Simulation summary

## ordered Al0.75Ga0.25N (space group P3m1)
HSE06 results
calculated largest gap near E_F: 4.746 eV
calculated energy of the lowest unoccupied state relative to the highest occupied state: 4.746 eV
expt.: Al0.75Ga0.25N (alloy, wurtzite, P63mc): band gap = 5.25 eV (film, 300 K, deep-UV photoluminescence)